## α-quartz-type GaAsO4 in P3121
r2SCAN, Reuss's bound, as under hydrostatic pressure results
incompressibility: 35 GPa

## B1 PbTe
PBEsol results
incompressibility: 45 GPa
experimental value: bulk modulus 42.6 GPa (single crystal, 200 K, from single-crystal elastic constants)

## perovskite TbMnO₃
BLYP results
remark: 4f moments left out
spin moment per Mn atom: 3.04 Bohr magnetons
experimental value: ordered moment 3.9 μB (single crystal, for Mn, 15 K, neutron diffraction)

## NaBa₄Sb₃O₁₂ in Im-3m, cubic
B3LYP results
unit-cell parameter a: 8.386 Å
experimental value: a = 8.221 Å (cubic)

## Hg₃Se₂Br₂ in C2/m, monoclinic
HSE06 results
calculated minimum direct band gap: 2.70 eV
experimental value: band gap 2.22 eV (direct)

## L12 TaRh₃ in Pm-3m, cubic
optB88-vdW results
unit-cell parameter a: 3.891 Å
experimental value: a = 3.86 Å (L1_2)

## Bi₃(TeO₆)(BO₃) in P6₃, hexagonal
r2SCAN0 results
calculated E_gap: 5.12 eV

## Bi3FeMo2O12 in C2/c
HSEsol results
heat of formation: -1.67 eV atom⁻¹

## cubic NiO, on the r2SCAN+U structure
PBE0 results
calculated E_gap: 5.20 eV
experimental value: band gap 4.0 eV (NaCl type)

## monoclinic WO₃ in P2₁/c, monoclinic
r2SCANh results
atomic volume: 13.4 A^3/atom
experimental value: volume 13.22 Å³/atom (diffraction)

## CeB₄ in P4/mbm, tetragonal
rev-vdW-DF2 results
atomic volume: 10.4 A^3/atom
experimental value: volume 10.62 Å³/atom (diffraction)

## rocksalt SmTe, 4f electrons in the valence
r2SCAN0 results
θ_D: 195 K
experimental value: Debye temperature 151 K (NaCl type, 298 K, diffraction, X-ray Debye-Waller factors)

## rhombohedral BiFeO₃ in R3c, rhombohedral
r2SCAN+rVV10 results
incompressibility: 122 GPa
experimental value: bulk modulus 100 GPa (powder, synchrotron XRD in a diamond anvil cell at room temperature)

## rocksalt LaS
HSE06 results
unit-cell parameter a: 5.859 Å
experimental value: a = 5.788 Å (diffraction)

## Na2B8O13 in P21/c
revTPSS results
heat of formation: -2.39 eV atom⁻¹
experimental value: formation enthalpy -1413.2 kcal/mol (298 K)

## Cr₂SiO₄ in Fddd, orthorhombic
optB88-vdW results
unit-cell parameter a: 5.746 Å
unit cell dimension b: 9.652 Å
unit-cell edge length c: 11.062 Å
experimental value: a = 5.7, b = 9.585, c = 11.165 Å (diffraction, on the paper's own axes)

## MnP-type NiSi in Pnma
HSE06+D3 results
isotropic modulus of rigidity: 99.4 GPa
tensile modulus (isotropic): 256 GPa
isotropic Poisson ratio ν: 0.286
single-crystal elastic constant C11: 325 GPa
single-crystal elastic constant C12: 195 GPa
single-crystal elastic constant C13: 95.2 GPa
experimental value: NiSi (Pnma): Young's modulus 132 GPa (average for polycrystalline thin film)

## rock-salt EuSe in Fm-3m
vdW-DF2 results
single-crystal elastic constant C33: 99.2 GPa
single-crystal elastic constant C44: 21.4 GPa
single-crystal elastic constant C66: 21.4 GPa
experimental value: C44 22.8 GPa (NaCl type, single crystal)

## ThMn12-type TiBe₁₂
HSEsol results
unit-cell parameter a: 7.291 Å
unit-cell edge length c: 4.112 Å
experimental value: a = 7.376, c = 4.2 Å (powder, 303 K, X-ray diffraction)

## crocoite (PbCrO₄)
vdW-DF2 results
incompressibility: 43 GPa
experimental value: bulk modulus 57 GPa (powder, 295 K, X-ray diffraction in a diamond cell)

## orthorhombic LiBH₄
vdW-DF3-opt2 results
atomic volume: 8.2 A^3/atom

## hauerite (MnS₂)
PBE+U results
atomic volume: 19.7 A^3/atom
experimental value: volume 18.76 Å³/atom (diffraction)

## Mn5Si3-type Zr₅Si₃ in P6₃/mcm, hexagonal
BLYP results
longitudinal sound speed: 6.11 km s⁻¹
transverse sound speed c_T: 3.54 km s⁻¹
θ_D: 429 K
experimental value: Debye temperature 434 K (calorimetric, low-temperature specific heat)

## Ca4Al6WO16 in I-43m
PBE0 results
calculated E_gap: 6.29 eV

## scheelite SrWO4 in I41/a
PBE results
unit-cell parameter a: 5.488 Å
unit-cell edge length c: 12.125 Å
experimental value: a = 5.417, c = 11.951 Å (powder, diffraction)

## orthorhombic CaZrO₃
r2SCANh results
calculated E_gap: 5.47 eV

## BaAg2SnS4 in I222
SCAN results
atomic volume: 25.3 A^3/atom
experimental value: volume 24.78 Å³/atom (diffraction)

## TlBiTe₂ in R-3m, rhombohedral
r2SCAN0 results
unit-cell parameter a: 4.527 Å
unit-cell edge length c: 23.926 Å
experimental value: a = 4.526, c = 23.116 Å (CsCl2I type)

## RbAuI₃ in C2/m, monoclinic, on the r2SCAN+rVV10 structure
G0W0 from r2SCAN, plus r2SCAN's shift by spin-orbit coupling results
calculated E_gap: 0.96 eV
experimental value: band gap 1.11 eV (distorted double perovskite, monoclinic, powder absorption spectroscopy)

## brucite Mg(OH)₂ in P-3m1, trigonal
r2SCANh results
calculated minimum direct band gap: 6.16 eV

## CsGeI₃ in R3m, rhombohedral, on the r2SCAN+rVV10 structure
r2SCAN0 results
calculated E_gap: 1.66 eV
experimental value: band gap 1.63 eV

## Rb₂AgVS₄ in Fddd, orthorhombic, on the r2SCAN+rVV10 structure
GLLB-SC results
calculated minimum direct band gap: 2.42 eV